Within HSE06+D3, ZrBr₂Cl₂ in P2/c is found to have a theoretical direct band gap of 4.11 eV, a mass density of 3.63 g/cm3 and a formation energy with respect to competing phases of 1 meV per atom.

Within phonons alone in PBEsol, at 300 K, LiPd2In in I4/mmm is found to have an electron MFP at room temperature of 28.6 nm.

Ba₄Ti₅P₂O₉ in P4/mmm was studied in r2SCAN meta-GGA, where its α_sol (flat surface) equals 72 %, its daylight transmittance at a film thickness of 200 nm equals 6 %, its second-highest principal plasma energy divided by the highest equals 1, its reflectivity at 555 nm equals 18 %, its Q_LSP (−ε′/ε″) at 555 nm equals 0.00 and its reflectance contrast between polarisations at 555 nm equals 0 points.

Within r²SCAN+rVV10, the radium strontium iodide Ra₂SrI₆ in I4/mmm is found to have a magnetization M of 0.00 μB per atom.

the cesium chromium chloride Cs₂CrCl₆ in Fm-3m was studied in r²SCAN+rVV10, where its volume per atom equals 28.5 Å³/atom.

Within phonons alone in PBEsol, at 300 K, Y2ZnH2 in I4/mmm is found to have an electron MFP at room temperature of 6.7 nm.

Within the Wannier-Mott model (on r²SCAN's masses and permittivity), HgIn2Te4 in I-42m is found to have a Wannier-Mott exciton radius of 77.1 angstrom and an excitonic binding energy EB from the Mott–Wannier model of 0.010 eV.

Within a calculation of effective masses (r²SCAN on HSE06's structure, without spin-orbit coupling), In₂O₂(CO₃) in P1 is found to have a hole effective mass in the lightest direction of 2.19 m_0, a mh* along the heaviest direction of 8.10 m_0, a splitting between the top two valence bands at the VBM of 0.56 eV, a smallest r2SCAN-calculated vertical energy difference between the electron band and the next band near the CB edge of 3.13 eV, a minimum energy spacing between the highest and second-highest valence bands near the band edge of 0.09 eV and an abs(Ec↑ − Ec↓) of 0.00 eV.

Within phonons alone in r²SCAN, at 300 K, perovskite CaPdH₃ is found to have an electron mean free path λ at room temperature (r2SCAN) of 41.1 nm.

When TiS (P63/mmc) is measured, the volume is 15.18 Å³/atom (diffraction). NiAs-type TiS was studied in r2SCAN meta-GGA, where its volume per atom equals 14.8 Å³/atom.

Mn2FeP2 in P-4m2 was studied in r2SCAN meta-GGA, where its volume per atom equals 13.1 Å³/atom.

Within time-dependent LDA, the europium gadolinium aluminum oxide EuGdAlO₄ in I4mm is found to have a main peak position of the TDDFT energy-loss function of 33.4 eV.

Experiment gives FeTe2 (Pnnm) a volume of 21.44 Å³/atom (diffraction). Within r²SCAN+rVV10, marcasite FeTe₂ is found to have a volume per atom of 20.9 Å³/atom.

AlSiAs in Pnma was studied in HSE06+D3, where its volume per atom equals 21.5 Å³/atom.

the lithium carbide LiC₃ in P6/mmm was studied in r2SCAN meta-GGA, where its ΔEf equals 0.04 eV/atom.

Within r²SCAN+rVV10, the Mg-Mn-Bi compound MgMn₂Bi₂ in P-3m1 is found to have a magnetization M of 0.00 μB per atom.